ScInTe3 (Cmc21) / MACE-MPA-0+D3(BJ) (machine-learned potential) (remark: without LO-TO splitting) / highest phonon wavenumber at q = 0 (without LO–TO splitting) 209 cm-1
hexagonal Pd-Co compound Pd₃Co (P6₃/mmc), +1.5% (0001) biaxial strain, out-of-plane dimension fixed / r²SCAN / magnetic moment per atom 0.79 μ_B/atom [lab value: unstrained Pd3Co (alloy, Fm-3m): saturation moment per atom 0.85 μB (magnetic induction)]
tetragonal Fe₂Sr₃O₄Br₂ (I4/mmm), in the Sr₃Fe₂O₄Cl₂ lattice / HSEsol (remark: doubtful: the run may have ended in a false, metastable or unconverged electronic or spin state) / density of states N(E) averaged over approximately EF ± 0.4 eV 0.073 states/eV per atom / DOS spin polarization near EF -99.88 %
hexagonal Sc-V-Fe compound Sc₂V₃Fe (P6₃/mmc) / HSE06 / density of states N(E) averaged over approximately EF ± 0.4 eV 1.047 states/eV per atom